We ran DFT (LDA) on beta-Ti3Au and found that its calculated band gap is 0.00 eV. Measurements on it find a band gap of 0 eV (A15, a metal, no gap).
When rhombohedral Zr2V3Ir [R-3m, rhombohedral] is calculated with PBEsol+DMFT, the calculated band gap is 0.00 eV.
When Sn5S4Se [I4/mmm] (on the lattice of Pb5S4Se) is calculated with DFT-HSE06, the calculated band gap is 0.24 eV. Measurements on SnS0.8Se0.2 (alloy, orthorhombic, Pnma) find a smallest direct gap of 1.2 eV (film, UV-Vis transmission).
When tetragonal Hf3Fe2Ni [P4/mmm, tetragonal] ([100] axis strained by +3%, remaining dimensions unchanged) is calculated with WC, the calculated band gap is 0.00 eV.
We ran r2SCAN+rVV10 on tetragonal TaNi6Tl [P4/mmm, tetragonal] and found that its calculated band gap is 0.00 eV.
We ran DFT-PBEsol on tetragonal Au2ZnCl4 [I-42m, tetragonal] and found that its calculated band gap is 0.90 eV.
We ran DFT-r2SCAN on MoAl3 [P4/mmm] and found that its calculated band gap is 0.00 eV. As measured, MoAl3 (phase not stated) has a band gap of 0 eV (metallic, no gap).
When Ba3P2O8 [R-3m] is calculated with DFT-PBEsol, the calculated band gap is 5.33 eV.
We ran DFT-HSE06 on monoclinic Ba4Se2BrCl3 [Cm, monoclinic] and found that its calculated band gap is 4.22 eV.
We ran optB88-vdW on Mg4SnTe5 [Immm] and found that its calculated band gap is 0.00 eV.
When Sn5S3Te2 [C2/m] is calculated with HISS+SOC (remark: doubtful: so small a gap may close between the k-points), the calculated band gap is 0.03 eV.
When cubic LiYAuIn [F-43m, cubic] (at the lattice parameters of LiYAuAl) is calculated with TASK, the calculated band gap is 0.51 eV.
When orthorhombic KHg2AlS4 [I222, orthorhombic] is calculated with DFT (LDA), the calculated band gap is 1.20 eV.
When monoclinic Cs2KCo3Se6 [C2/m, monoclinic] (+2.4% biaxial strain parallel to (100), zero out-of-plane strain) is calculated with B1WC, the calculated band gap is 1.49 eV.
We ran SCAN on tetragonal RhZn2Ga [P4/mmm, tetragonal] and found that its calculated band gap is 0.00 eV.
We ran GLLB-SC on MgZn2SeTe2 [Imm2] and found that its calculated band gap is 2.70 eV.